First-principles data

Within DFT-r2SCAN, B19 VPt [Pmma] is found to have a volume per atom of 14.0 Å3/atom. Measurements on VPt (P4/mmm) find a volume of 14.08 Å³/atom (diffraction). PtZn2 [P-3m1] was studied in PET-OMat-S (machine-learned potential), where its lowest Γ-point phonon frequency excluding acoustic modes (imaginary reported as negative) equals 76.49 cm-1. Within DD-PBE0, BSF [#11] is found to have a calculated lowest direct bandgap of 5.550 eV. CuSi2P3 [#44] (at 9 GPa) was studied in DFT-PBEsol, where its volume per atom equals 16.5 Å3/atom. Within DFT-r2SCAN, BiIn2SbSe4 [#10] (-1.6% biaxial strain in the (001) plane) is found to have a strain energy of 2.962 meV/atom and an average in-plane stress (tensile positive) of -1.074 GPa. intermetallic Mg2La2Pd [#139] was studied in DFT-PBEsol (remark: doubtful), where its D(E) averaged from about 0.2 eV below to about 0.2 eV above E_F equals 0.853 states/eV per atom. the silver copper vanadium telluride Ag2CuVTe4 [#111] was studied in r²SCAN+SOC, where its E_form equals -0.24 eV/atom. Within DFT-HSE06, Ta3Si [Pm-3m] is found to have a D(E) averaged from about 0.2 eV below to about 0.2 eV above E_F of 0.652 states/eV per atom and a Fermi-surface average of v_F of 4.127 10⁵ m/s.